polar orthorhombic (Pca21) HfO2, stress-free by LDA → lattice parameter a 5.182 angstrom, unit-cell edge b 4.977 angstrom, c-axis lattice parameter 4.997 angstrom
polar orthorhombic (Pca21) Hf0.5Zr0.5O2 with Gd on 6.25% of the cation sites and compensating vacancies on 1.56% of the O sites, (111) film at +3% biaxial strain, one quasi-random Hf15Zr15Gd2O63 cell by r2SCAN+rVV10 (remark: not checked against measurements) → lattice parameter a 5.330 angstrom, unit-cell edge b 5.128 angstrom, c-axis lattice parameter 5.140 angstrom
zb-AlN:Sc with Sc on 66.7% of cation sites, zero stress, one Sc₃₂Al₁₆N₄₈ special quasirandom structure (SQS) by r2SCAN+rVV10 → lattice parameter a 4.697 angstrom
wurtzite GaN doped with Mg on 18.8% of cation sites and charge-compensated by vacancies on 6.25% of the N sites, zero stress, one Ga₃₉Mg₉N₄₅ special quasirandom structure (SQS) by r2SCAN+rVV10 (remark: not checked against measurements) → lattice parameter a 3.235 angstrom, c-axis lattice parameter 5.215 angstrom
Ga₀.₇₅Sc₀.₂₅N in the flat-layer P6_3/mmc-type hexagonal structure (planarity imposed), 2.08% of cation sites occupied by In, zero stress, one Ga₃₅Sc₁₂InN₄₈ special quasirandom structure (SQS) by r2SCAN+rVV10 (remark: not checked against measurements) → lattice parameter a 3.422 angstrom, c-axis lattice parameter 4.580 angstrom
hexagonal Co (P6₃/mmc) by RPBE → lattice parameter a 2.516 angstrom, c-axis lattice parameter 4.071 angstrom
180° domain wall on the (21-30) plane in wurtzite Al₀.₂₅₀Ga₀.₇₅₀N, IDB* structure, kink-kink separation 2.5 cells, kink-mediated wall motion using the existing kinks, one random occupation of 216 sites by r2SCAN+rVV10 → lattice parameter a of a single domain 3.157 angstrom, c-axis lattice constant of the single-domain state 5.130 angstrom
B1-phase AlN with Mg occupying 25% and Si occupying 25% of cation sites, zero stress, one Al₂₄Mg₁₂Si₁₂N₄₈ special quasirandom structure (SQS) by PBEsol (remark: not checked against measurements) → lattice parameter a 4.067 angstrom
orthorhombic LaPd (Cmcm), cell edges ordered a < c < b by PBEsol → lattice parameter a 3.919 angstrom, unit-cell edge length b 10.936 angstrom, c-axis lattice parameter 4.579 angstrom [experiment: a = 3.947, b = 11.036, c = 4.663 Å (Guinier powder diffraction, on the paper's own axes)]
AlN in the flat-layer P6_3/mmc-type hexagonal structure (planarity imposed), 16.7% of cation sites occupied by Gd, ε_xx = ε_yy = +2% referred to the wurtzite phase's (0001) plane, one SQS realization, Al₄₀Gd₈N₄₈ by PBEsol (remark: not checked against measurements) → lattice parameter a 3.299 angstrom, c-axis lattice parameter 4.581 angstrom
polar orthorhombic (Pca21) HfO2 with Al on 6.25% of the cation sites, compensating vacancies on 1.56% of the O sites and uncompensated vacancies on 1.56% of the O sites, stress-free, one quasi-random Hf30Al2O62 cell by r²SCAN (remark: not checked against measurements) → lattice parameter a 5.232 angstrom, unit-cell edge b 5.004 angstrom, c-axis lattice parameter 5.035 angstrom
rock salt Al0.75Sc0.25N with Zn on 2.08% of the cation sites and Si on 2.08% of the cation sites, stress-free, one quasi-random Al34Sc12SiZnN48 cell by PBEsol (remark: not checked against measurements) → lattice parameter a 4.173 angstrom
Nb3Si (I-4) by r²SCAN → lattice parameter a 10.292 angstrom, c-axis lattice parameter 5.147 angstrom
anatase TiO₂ supercell of 8 formula units with 1 Sr substituting for Ti and 2 F for O, most stable configuration found, cell and ions fully relaxed, P-42m symmetry, ideal anatase axes (a ≤ b) by LDA (remark: not checked against measurements) → lattice parameter a 3.756 angstrom, cell parameter along the b axis 3.756 angstrom, c-axis lattice constant 10.411 angstrom, volume per f.u. 36.72 Å^3
tetragonal MgIn (P4/mmm) by r²SCAN → lattice parameter a 3.220 angstrom, c-axis lattice parameter 4.376 angstrom [experiment: a = 4.58 Å (L1_0, face-centred tetragonal cell)]
(Zn, Si)-codoped w-AlN with Zn on 8.33% and Si on 8.33% of cation sites, (0001) growth plane, -2% biaxial strain, disorder represented by a single quasi-random Al₄₀Zn₄Si₄N₄₈ supercell by r²SCAN (remark: not checked against measurements) → lattice parameter a 3.043 angstrom, c-axis lattice parameter 5.048 angstrom